DFT results

## GeSn3O8 (P3)
PBE results
crystal density: 3.364 g/cm^3
avg. NN distance r$_{NN}$: 1.868 Å
lattice constant a: 5.599 Å
length of lattice vector c: 10.12 Å
average distance between Sn and its 4 nearest neighbours: 1.958 Å

## orthorhombic W$_2$MoSi$_6$ (C222, No. 21)
PBEsol results
lattice constant a: 4.576 Å
b-axis length: 7.933 Å
length of lattice vector c: 6.593 Å

## monoclinic Ba$_3$Cd$_2$As$_4$ (C2/m, No. 12), (010) face, 7.0 Å film
RPBE results
remark: doubtful: it includes the strain energy of another functional's geometry
surface formation energy: 0.64 J m⁻²

## rhombohedral AlIn$_3$Sb$_3$As (R3m, No. 160)
r2SCANh results
remark: doubtful: it includes the strain energy of another functional's geometry
alloy formation enthalpy from the P$\bar{4}$3m parent compounds In$_4$Sb$_3$As and Al$_4$Sb$_3$As: 3.971 meV atom⁻¹

## monoclinic Nb$_6$C$_5$
PBE results
mean atomic volume: 12.2 Å^3/atom
observed: volume = 12.00 Å³/atom (diffraction)

## cubic K$_4$I$_3$Cl (Pm$\bar{3}$m, No. 221), neutral chlorine monovacancy, 32-atom cell, from the pure elements
SevenNet-0 (machine-learned potential) results
ΔE$_f$: 2.07 eV

## rhombohedral TiSn$_3$S$_7$Te (R3m, No. 160)
PBE results
lattice constant a: 7.668 Å
length of lattice vector c: 17.49 Å

## alpha-MgH$_2$ (P4$_2$/mnm, No. 136), (001) face, 9.0 Å film
PBE results
ionization potential: 5.48 eV

## hexagonal TaMoS$_4$ (P$\bar{6}$m2, No. 187), vanadium incorporated on the molybdenum sublattice, under +1% of biaxial strain in the (0001) plane, 1 in 4
PBE results
density of electronic states g(E) within roughly 0.4 eV on either side of the Fermi level: 0.442 states/eV per atom

## triclinic Co$_2$AgCu (P1, No. 1)
LDA results
density of electronic states g(E) within roughly 0.4 eV on either side of the Fermi level: 1.044 states/eV per atom
spin polarisation near the Fermi level: -62.74 %
largest local magnetic moment (spin contribution): 1.527 Bohr magnetons

## cubic SmAgCu$_4$ (F$\bar{4}$3m, No. 216), gold incorporated on the silver sublattice, 1 in 4
PBEsol results
remark: not the ground state
substitution energy: -0.61 eV

## rhombohedral ScBi$_2$FeO$_6$ (R3, No. 146), chlorine incorporated on the oxygen sublattice (site 1 of 2), 16.7% Cl
PBEsol results
remark: not the ground state
theoretical widest band gap in the vicinity of the Fermi level: 0.988 eV
theoretical energy gap between occupied and unoccupied states: 0.000 eV

## monoclinic HfSSe (P2$_1$/m, No. 11), nanosheet, 3 layers
PBE+D3(BJ) results
harmonic mean of the directional hole effective masses: 0.210 m_e

## tetragonal Li$_3$PS$_4$ (I$\bar{4}$2m, No. 121), neutral phosphorus-on-sulfur antisite defect, 32-atom cell
r2SCAN+D4 results
total spin moment per cell: 1 Bohr magnetons
largest local magnetic moment (spin contribution): 0.279 Bohr magnetons

## monoclinic BaSnS$_2$ (P2$_1$/c, No. 14), (010) face, 11.9 Å film
LDA results
ionization potential: 3.91 eV

## ilmenite (TiFeO$_3$)
PBEsol results
lattice constant a: 5.024 Å
length of lattice vector c: 13.88 Å
observed: a = 5.093, c = 14.055 Å (ilmenite, 298 K, X-ray diffraction)